DFT results

Task: estimate the LDA+U result for orthorhombic FeWO4Cl [Pmmn] (moments aligned ↑↑↓↓).
Answer: net spin moment 0.00 Bohr magnetons per atom

Task: estimate the DFT (PBEsol) result for orthorhombic Pt3Co2 [Cmmm].
Answer: net spin moment 1.00 Bohr magnetons per atom

Q: What does r2SCAN+rVV10 give for rhombohedral CaLa2MnO6 [R-3]?
A: The net spin moment is 0.30 Bohr magnetons per atom.

Task: estimate the SCAN+rVV10 result for cubic Cs2RuI6 [Fm-3m] (keeping the Rb2RuI6 lattice).
Answer: net spin moment 0.22 Bohr magnetons per atom

Task: estimate the AM05 result for L10 PtFe (remark: not the ground state).
Answer: net spin moment 0.00 Bohr magnetons per atom
In experiments on PtFe (P4/mmm), the net moment is 1.7 μB/atom.

Q: What does HSE06+D3(BJ) give for SeO4 [C2/c] (remark: not the ground state)?
A: The net spin moment is 0.40 Bohr magnetons per atom.

Q: What does HSE06 hybrid DFT give for trigonal FeAg3C6N6 [P-31m]?
A: The net spin moment is 0.06 Bohr magnetons per atom.

Q: What does r2SCAN meta-GGA give for PtCo3Pd [Imm2] (on the lattice of FeCo3Pd)?
A: The net spin moment is 1.27 Bohr magnetons per atom.

Task: estimate the optB86b-vdW result for UFe2P2 [P4/nmm] (+1% biaxial strain in the (001) plane).
Answer: net spin moment 0.06 Bohr magnetons per atom

Q: What does r2SCAN meta-GGA give for NpRh2Ge2 [I4/mmm]?
A: The net spin moment is 0.87 Bohr magnetons per atom.

Q: What does HSE06 hybrid DFT give for RbCuFeTe2 [I-4m2] (remark: not the ground state)?
A: The net spin moment is 0.80 Bohr magnetons per atom.

Task: estimate the rMS-RPBEl result for orthorhombic MnNi5Zn6 [Immm].
Answer: net spin moment 0.30 Bohr magnetons per atom